DFT results

crystal & space group & case & functional & remark & result & expt. \\
\hline
barium strontium aluminum arsenide Ba$_2$SrAl$_2$As$_4$ & C2/m & - & r²SCAN & - & density 4.649 g/cm3; mean nearest-neighbour distance 2.716 Å; a-axis length 16.40 Å; lattice constant b 4.193 Å; lattice parameter c 7.964 Å; lattice angle β of the conventional cell 111.0 deg & - \\
LiAlSe2 & I-42d & - & TASK & - & calculated minimum direct energy gap 4.677 eV & LiAlSe2 (Pna21): band gap 3.6 eV (powder, optical band gap) \\
intermetallic BaLiIn$_3$ & I-4m2 & - & HSE & without LO-TO splitting & highest phonon wavenumber at q = 0 (without LO–TO splitting) 281 cm^-1 & - \\
intermetallic TiMo$_7$ & P4/mmm & ε$_{biax}$ = -1% in the (001) plane & r²SCAN & - & DOS near E$_F$ (about ±0.2 eV) 0.480 states/eV per atom; elastic strain energy 4.832 meV per atom; average in-plane stress (tensile positive) -5.145 GPa & - \\
yttrium indium selenide YInSe$_3$ & R3m & - & PBEsol on HSE06 bands + SOC & - & one-third of the trace of the electron mobility tensor at 300 K 240.6 cm² V⁻¹ s⁻¹; electron mobility in the ab plane at 300 K 243.9 cm² V⁻¹ s⁻¹; μ$_n$ (∥ c, T = 300 K) 233.9 cm² V⁻¹ s⁻¹; 300 K hole mobility μ$_p$, avg. over crystal directions 24.21 cm² V⁻¹ s⁻¹; basal-plane hole mobility at 300 K 31.75 cm² V⁻¹ s⁻¹; hole mobility μ$_h$ along [001] at 300 K 9.130 cm² V⁻¹ s⁻¹ & - \\
Sr$_2$BiSbO$_6$ & R-3 & - & SevenNet-0 (machine-learned potential) & - & atomic volume 15.3 Å^3/atom & - \\
alpha-Sn & Fd-3m & ε$_{biax}$ = +3% in the (001) plane & PBEsol+D3(BJ) & - & DOS near E$_F$ (about ±0.2 eV) 0.079 states/eV per atom; elastic strain energy 11.01 meV per atom; average in-plane stress (tensile positive) 1.689 GPa & - \\
K2Ca2SbAs & P4mm & - & MACE-MPA-0+D3(BJ) (machine-learned potential) & - & G$_{VRH}$ 12.41 GPa; E$_{Hill}$ 32.24 GPa; elastic stiffness c11 52.90 GPa; elastic stiffness c12 12.31 GPa; elastic stiffness c13 18.17 GPa; elastic stiffness c33 38.79 GPa & - \\
BaSrCoNiO$_6$ & F-43m & - & PET-OMat-S (machine-learned potential) & without LO-TO splitting & highest phonon wavenumber at q = 0 (without LO–TO splitting) 547 cm^-1 & - \\
SnGe$_7$Si$_4$ & P1 & - & r²SCAN & - & a-axis length 6.937 Å; lattice constant b 6.937 Å; lattice parameter c 6.937 Å; density 4.505 g/cm3; mean nearest-neighbour distance 2.413 Å & - \\
nickel telluride NiTe$_2$ & Pnnm & - & HSE & doubtful: it includes the strain energy of another functional's geometry & formation energy -0.19 eV atom⁻¹ & NiTe2 (P-3m1): formation enthalpy -21 kcal/mol (298 K) \\
CsBaCl3 & P4/mbm & - & GGA-PBEsol & - & mean electronic dielectric constant ε$_∞$ 2.633; orientationally averaged refractive index in the long-wavelength limit 1.623; extraordinary minus ordinary refractive index 0.025 & - \\
scandium aluminum nitride Sc$_3$Al$_2$N$_5$ & R-3m & +3% biaxial (0001) strain at constant perpendicular cell length & HSE & - & calculated bandgap 1.59 eV & - \\
intermetallic BaMgAu & P4/nmm & - & r2SCAN+rVV10 & - & formation energy -0.57 eV atom⁻¹ & - \\
Cs2Pt3Se4 & Fmmm & - & HSE & - & calculated bandgap 2.29 eV & - \\
copper silicide Cu$_5$Si & P-62m & uniaxial strain ε = -3% along [11-20] & GGA-PBEsol & - & calculated bandgap 0.00 eV & - \\
Sc2Te3 & C2/c & - & HSE & - & atomic volume 30.1 Å^3/atom & Sc2Te3 (Fddd): volume 29.41 Å³/atom (298 K, diffraction) \\
HfCuRhIn & F-43m & - & WC & without LO-TO splitting & highest phonon wavenumber at q = 0 (without LO–TO splitting) 177 cm^-1 & - \\
intermetallic ZrWIr$_6$ & P4/mmm & - & WC & - & DOS near E$_F$ (about ±0.2 eV) 0.398 states/eV per atom & - \\
calcium thorium telluride Ca$_2$ThTe$_4$ & Cmmm & - & r2SCAN+D3(BJ)-ATM & doubtful & electron effective mass m* 0.50 m0 & - \\
beryllium zinc cadmium selenide Be$_2$ZnCdSe$_4$ & Pm & - & r2SCAN+D3(BJ)-ATM & - & calculated minimum direct energy gap 2.381 eV & - \\
intermetallic LiZrPdGa & F-43m & - & mTASK & - & electron effective mass m* 1.09 m0 & - \\
MgCd2ZnS4 & Pm & - & GGA-PBEsol & - & atomic volume 22.7 Å^3/atom & - \\
TiSnTe & P4/nmm & - & GGA-PBEsol & - & K$_0$ 90 GPa & - \\